Calculated properties

Calculations on full-Heusler FeCo$_2$Ge with r2SCAN yield a heat of formation of -0.21 eV per atom. When it is measured, the formation enthalpy is -46.39 kJ/mol (powder, 298 K, high-temperature direct synthesis calorimetry).
With PET-MAD, on a structure that it relaxed and DFT didn't, we obtain for the (0001) facet of CdTi$_3$Mg$_3$C$_2$ [R3m, No. 160] a Cl adsorption energy from a machine-learned potential (structure relaxed with the same potential) of -1.81 eV, an E$_{ads}$(OH) from MLIP relaxation of -1.73 eV and a chlorine adsorption energy minus OH adsorption energy, relaxed and evaluated with a machine-learning interatomic potential of -0.08 eV.